DFT results

[AM05] Nb4Mn in I4/m, +3% biaxial strain in the (001) plane, other dimensions held: calculated E_gap = 0.00 eV
[HSEsol] orthorhombic tin(II) sulfide in Pnma, at a pressure of 4 GPa: calculated minimum direct band gap = 1.102 eV; vs observed: SnS (alpha-SnS, orthorhombic Pnma) at ambient pressure: smallest direct gap = 1.3 eV (single crystal, 300 K, spectroscopic ellipsometry)
[LDA] Sn2TiSe4Te2 in C2/m, at 6 GPa: calculated E_gap = 0.00 eV
[GGA-PBEsol] strontium zinc magnesium silicide (Sr3ZnMg3Si2) in P-62m, at the lattice parameters of Sr3ZnAl3Si2: intrinsic resistivity at 300 K = 56.6 μΩ·cm
[r2SCAN+D3(BJ)] titanium tin selenide (Ti2SnSe6) in P-3m1, at the lattice parameters of Hf2SnSe6: minimum optical phonon frequency ω_min at the Γ point (imaginary modes negative) = 14.31 cm^-1
[HISS+SOC] barium lanthanum oxide (Ba3La4O9) in R3: calculated E_gap = 4.97 eV
[SCAN] molybdenum gallium carbide (Mo2GaC) in P-6m2: electronic density of states near the Fermi level (within about 0.2 eV) = 0.571 states/eV per atom, avg. Fermi velocity vF = 3.861 10⁵ m/s
[OFR2] AgGeSiP3 in Cm: electronic density of states near the Fermi level (within about 0.2 eV) = 0.076 states/eV per atom
[BEEF-vdW] Na2Cu2TiTe4 in C2/m: volume = 25.4 A^3/atom
[GGA-PBEsol] intermetallic AgPt2Zn2Ga2 in R-3m: intrinsic resistivity at 300 K = 11.4 μΩ·cm
[GGA-PBEsol] Cs2TiF4Cl2 in C2/m, -1.6% (001) biaxial strain (remark: doubtful): volume = 26.1 A^3/atom
[LDA] silver titanium arsenide (AgTi2As3) in P-4m2: formation enthalpy = -0.52 eV atom⁻¹
[TPSS] intermetallic Sr2AgCd in Amm2: calculated E_gap = 0.00 eV
[r²SCAN] orthorhombic nickel germanide, +1.6% (010) biaxial strain (remark: without LO-TO splitting): ω_max(Γ) = 271 cm^-1
[HSE] vanadium chromium boride (V3CrB2) in Fmm2: formation enthalpy = -0.43 eV atom⁻¹
[SevenNet-0 (machine-learned potential)] Sr2BiSbO6 in R-3: formation enthalpy = -2.09 eV atom⁻¹
[GGA-PBEsol] Sc3PtZn3Si2 in P-62m: minimum optical phonon frequency ω_min at the Γ point (imaginary modes negative) = 110.0 cm^-1, ab-plane electron-phonon resistivity at 300 K = 38.63 μΩ·cm, phonon-limited resistivity along the c axis at 300 K = 35.53 μΩ·cm, λe-ph = 0.304, electronic mean free path at T = 300 K = 6.467 nm
[LDA] intermetallic VMn3 in Pm-3m: minimum optical phonon frequency ω_min at the Γ point (imaginary modes negative) = 151.9 cm^-1
[PET-OMat-S (machine-learned potential)] sodium lithium magnesium selenide (NaLiMgSe2) in P3m1: volume = 22.9 A^3/atom
[GGA-PBEsol] intermetallic Ti3Ru4Cu in Pmmm (remark: without LO-TO splitting): ω_max(Γ) = 300 cm^-1
[PBE0] TaRhSn in F-43m, +1.5% biaxial strain in the (001) plane: calculated E_gap = 2.18 eV
[r²SCAN] Ta2V4AsP5 in Cm: avg. distance from V to its 6 NNs = 2.429 Å
[HSE] YScSbAsO8 in I-4m2: calculated E_gap = 4.80 eV
[PET-OMat-S (machine-learned potential)] 3R-silver indium oxide: minimum optical phonon frequency ω_min at the Γ point (imaginary modes negative) = 78.68 cm^-1
[OFR2] barium cobalt boride (BaCo2B2) in I4/mmm: electronic density of states near the Fermi level (within about 0.2 eV) = 0.362 states/eV per atom
[rev-vdW-DF2] Ag2HgSiS2Se2 in C2: directionally averaged hole effective mass (harmonic mean) = 1.004 m_0
[OFR2] intermetallic Mn3Ni2 in Immm (remark: doubtful): magnetic moment per atom = 0.15 μB/atom
[HSE12s] intermetallic BaPdZn2In in Imm2, at a pressure of 2 GPa: electronic density of states near the Fermi level (within about 0.2 eV) = 0.493 states/eV per atom
[PET-OMat-S (machine-learned potential)] ZrTiV4Mo6 in C2/m: volume = 15.4 A^3/atom
[HSEsol] magnesium manganese phosphide (MgMn2P2) in P-3m1 (remark: doubtful): volume = 18.6 A^3/atom
[GGA-PBEsol] zinc cobalt nitride (Zn3CoN) in P4/mmm, uniaxial [001] strain of +2%, laterally clamped: magnetic moment per atom = 0.13 μB/atom
[PBEsol+D3(BJ)+SOC] NiAs-type BaO in P63/mmc, +1.2% uniaxial strain along [1-100]: energy relative to the unstrained structure = 0.671 meV per atom, uniaxial stress (tension positive) = 0.937 GPa